{"formula": "I4Po", "sg": "#2", "case": "selenium-for-iodine substitution (Se_I) (2-fold site), 1 out of 24", "xc": "HLE16", "remark": "doubtful", "computed maximum gap around the Fermi energy [eV]": 0.822}
{"formula": "Na2Mn3Cl8", "sg": "R-3m", "case": "Se substituting for Cl (3-fold site), 1 in 16", "xc": "TASK", "computed maximum gap around the Fermi energy [eV]": 3.018, "computed HOMO-LUMO gap [eV]": 0.000}
{"formula": "teepleite (BClH4Na2O4)", "case": "bromine-for-chlorine substitution (Br_Cl), 1 out of 4", "xc": "RS-DDH", "computed maximum gap around the Fermi energy [eV]": 9.034, "computed HOMO-LUMO gap [eV]": 9.034}
{"formula": "Al2SeTe", "sg": "#156", "xc": "DD-PBE0", "computed maximum gap around the Fermi energy [eV]": 1.695, "computed HOMO-LUMO gap [eV]": 1.695}
{"formula": "15R-SiC", "sg": "R3m", "case": "V substituting for Si (site 5 of 5), 1 in 35", "xc": "GGA-PBEsol", "computed maximum gap around the Fermi energy [eV]": 1.379, "computed HOMO-LUMO gap [eV]": 0.000, "experiment": "undoped SiC (15R, R3m): band gap = 2.9 eV (300 K)"}
{"formula": "Al3As4Ga3P2", "sg": "#6", "case": "cadmium-for-gallium substitution (Cd_Ga) (site 1 of 3), 8.33% Cd doping", "xc": "HSE", "computed maximum gap around the Fermi energy [eV]": 1.746, "computed HOMO-LUMO gap [eV]": 0.000}
{"formula": "YSc2Al3N6", "sg": "P-3m1", "case": "neutral Al-on-Y antisite, 48-atom cell", "xc": "GGA-PBEsol", "computed maximum gap around the Fermi energy [eV]": 0.262, "computed HOMO-LUMO gap [eV]": 0.262}
{"formula": "AgCKO3", "sg": "#73", "case": "fluorine-for-oxygen substitution (F_O) (4-fold site), 1 out of 12", "xc": "DD-r2SCANH", "remark": "doubtful: a hybrid seldom loses a moment, so this one has probably kept a false state from its start", "computed maximum gap around the Fermi energy [eV]": 2.796, "computed HOMO-LUMO gap [eV]": 0.000, "net μ_spin per cell [Bohr magnetons]": 0.000, "maximum site-projected spin moment [Bohr magnetons]": 0.000}
{"formula": "CaF6LaNa", "sg": "#143", "case": "hafnium-for-lanthanum substitution (Hf_La), 1 out of 6", "xc": "DD-r2SCANH", "computed maximum gap around the Fermi energy [eV]": 10.66, "computed HOMO-LUMO gap [eV]": 1.693, "net μ_spin per cell [Bohr magnetons]": 1, "maximum site-projected spin moment [Bohr magnetons]": 0.189}
{"formula": "CsHgNaTe2", "sg": "#119", "case": "neutral antisite tellurium on the mercury sublattice (Te_Hg), 45 atoms/cell", "xc": "LDA", "computed maximum gap around the Fermi energy [eV]": 0.420, "computed HOMO-LUMO gap [eV]": 0.420}
{"formula": "La2S3", "sg": "#12", "case": "neutral sulfur self-interstitial (S_i), 30 atoms/cell", "xc": "HSE", "computed maximum gap around the Fermi energy [eV]": 2.743, "computed HOMO-LUMO gap [eV]": 2.743, "experiment": "undoped La2S3 (phase not stated): band gap = 2.8 eV"}
{"formula": "Mg4P6N12S", "sg": "I-43m", "case": "Ca substituting for Mg, 1 in 8", "xc": "BLYP", "computed maximum gap around the Fermi energy [eV]": 4.961, "computed HOMO-LUMO gap [eV]": 4.961}
{"formula": "fergusonite GdNbO4", "case": "bromine-for-oxygen substitution (Br_O) (3-fold site), 1 out of 16", "xc": "HSE", "computed maximum gap around the Fermi energy [eV]": 3.226, "computed HOMO-LUMO gap [eV]": 1.347, "net μ_spin per cell [Bohr magnetons]": 27, "maximum site-projected spin moment [Bohr magnetons]": 6.844, "experiment": "undoped GdNbO4 (monoclinic fergusonite, C2/c): band gap = 4.93 eV (powder, UV-vis diffuse reflectance)"}
{"formula": "Ag3Br4Li", "sg": "#121", "case": "zinc-for-lithium substitution (Zn_Li), 1 out of 4", "xc": "HSE", "computed maximum gap around the Fermi energy [eV]": 2.730, "computed HOMO-LUMO gap [eV]": 0.000}
{"formula": "GaInO4Zn", "sg": "#160", "case": "gold-for-gallium substitution (Au_Ga), 1 out of 4", "xc": "HISS", "computed maximum gap around the Fermi energy [eV]": 3.942, "computed HOMO-LUMO gap [eV]": 3.942, "experiment": "undoped GaInO4Zn (R-3m): band gap = 3.5 eV (single crystal)"}
{"formula": "Ge7S2Te5", "sg": "#8", "case": "neutral missing germanium atom (v_Ge) (site 1 of 7), 56 atoms/cell", "xc": "HSE", "computed maximum gap around the Fermi energy [eV]": 0.652, "computed HOMO-LUMO gap [eV]": 0.000}
{"formula": "chalcopyrite ZnGeP2", "sg": "I-42d", "case": "Bi substituting for Ge, 1 in 16", "xc": "HSE", "computed maximum gap around the Fermi energy [eV]": 0.896, "computed HOMO-LUMO gap [eV]": 0.000, "experiment": "undoped ZnGeP2 (I-42d): band gap = 2.0 eV (single crystal, absorption edge and electroreflectance)"}
{"formula": "wurtzite GaN", "sg": "P63mc", "case": "Au substituting for Ga, 5.56% Au", "xc": "HSE", "computed maximum gap around the Fermi energy [eV]": 1.177, "computed HOMO-LUMO gap [eV]": 0.000, "net μ_spin per cell [Bohr magnetons]": 2, "maximum site-projected spin moment [Bohr magnetons]": 0.543, "experiment": "undoped GaN (wurtzite, P63mc): band gap = 3.51 eV (2 K)"}
{"formula": "chalcopyrite AlCuS2", "sg": "#122", "xc": "HISS", "computed maximum gap around the Fermi energy [eV]": 3.686, "computed HOMO-LUMO gap [eV]": 3.686, "experiment": "band gap = 3.49 eV (chalcopyrite, direct)"}
{"formula": "Cd3HgS4", "sg": "#1", "case": "phosphorus-for-sulfur substitution (P_S) (site 8 of 8), 1 out of 16", "xc": "HSE", "computed maximum gap around the Fermi energy [eV]": 1.385, "computed HOMO-LUMO gap [eV]": 0.000}
{"formula": "CrH5Rb2", "sg": "#123", "case": "cobalt-for-chromium substitution (Co_Cr), 1 out of 4", "xc": "HSE", "remark": "not the ground state", "computed maximum gap around the Fermi energy [eV]": 3.115, "computed HOMO-LUMO gap [eV]": 3.115, "net μ_spin per cell [Bohr magnetons]": 9, "maximum site-projected spin moment [Bohr magnetons]": 2.427}
{"formula": "AcCuO6Te", "sg": "#149", "xc": "HISS", "computed maximum gap around the Fermi energy [eV]": 3.313, "computed HOMO-LUMO gap [eV]": 3.313, "maximum site-projected spin moment [Bohr magnetons]": 1.150}
{"formula": "Cl4Fr2Mn", "sg": "#139", "case": "tellurium-for-chlorine substitution (Te_Cl) (next to 1 Mn), 1 out of 16", "xc": "HSE", "computed maximum gap around the Fermi energy [eV]": 2.663, "computed HOMO-LUMO gap [eV]": 1.206, "net μ_spin per cell [Bohr magnetons]": 1, "maximum site-projected spin moment [Bohr magnetons]": 4.605}
{"formula": "Bi2O4Zn", "sg": "#12", "xc": "DSH", "computed maximum gap around the Fermi energy [eV]": 3.750, "computed HOMO-LUMO gap [eV]": 3.750}
{"formula": "3R-AgInO2", "case": "rhodium-for-indium substitution (Rh_In), 1 out of 7", "xc": "TASK", "computed maximum gap around the Fermi energy [eV]": 1.083, "computed HOMO-LUMO gap [eV]": 1.083, "experiment": "AgInO2 (R-3m): optical gap = 2.1 eV (from a Tauc plot, at an unstated temperature, by diffuse reflectance, on a powder)"}
{"formula": "Ag3NO3Se", "sg": "#161", "case": "antimony-for-selenium substitution (Sb_Se), 1 out of 4", "xc": "RS-DDH", "computed maximum gap around the Fermi energy [eV]": 1.450, "computed HOMO-LUMO gap [eV]": 0.000}
{"formula": "Al3Ga2N5", "sg": "#12", "case": "oxygen-for-nitrogen substitution (O_N) (site 2 of 3), 1 out of 20", "xc": "HSE", "computed maximum gap around the Fermi energy [eV]": 3.630, "computed HOMO-LUMO gap [eV]": 0.000, "experiment": "Al0.6Ga0.4N (alloy, wurtzite, P63mc): band gap = 4.72 eV (film, 295 K, optical transmission)"}
{"formula": "Ca2BiTaO6", "sg": "R-3", "case": "neutral O interstitial, 30-atom cell", "xc": "LAK", "remark": "doubtful: the cells may differ in a second way, such as a distortion that only some of them made, so their differences needn't come from the stated change", "computed maximum gap around the Fermi energy [eV]": 3.328, "computed HOMO-LUMO gap [eV]": 3.328}
{"formula": "HgIn2Se2Te2", "sg": "#5", "xc": "HSE", "computed maximum gap around the Fermi energy [eV]": 1.267, "computed HOMO-LUMO gap [eV]": 1.267}
{"formula": "wolframite-type NbO4Sc", "sg": "#13", "case": "silicon-for-oxygen substitution (Si_O) (next to 2 Nb and 1 Sc), 6.25% Si doping", "xc": "GAM", "computed maximum gap around the Fermi energy [eV]": 1.924, "computed HOMO-LUMO gap [eV]": 0.783, "experiment": "NbO4Sc (P2/c): optical gap = 4.8 eV (from a fit with excitons, not a Tauc plot, at room temperature, by diffuse reflectance, on a powder)"}
{"formula": "FePTe", "sg": "P21/c", "case": "neutral Te vacancy, 36-atom cell", "xc": "HSE", "remark": "doubtful: the run may have ended in a false, metastable or unconverged electronic or spin state", "computed maximum gap around the Fermi energy [eV]": 1.129, "computed HOMO-LUMO gap [eV]": 1.129, "net μ_spin per cell [Bohr magnetons]": 2, "maximum site-projected spin moment [Bohr magnetons]": 1.423}
{"formula": "Al5As3Ga2P4", "sg": "#160", "case": "neutral missing aluminum atom (v_Al) (site 1 of 5), 42 atoms/cell", "xc": "PBEsol+D3(BJ)", "remark": "doubtful: the moment doesn't fit the electron count, so bands are partly filled on this k-mesh", "computed maximum gap around the Fermi energy [eV]": 0.754, "computed HOMO-LUMO gap [eV]": 0.000}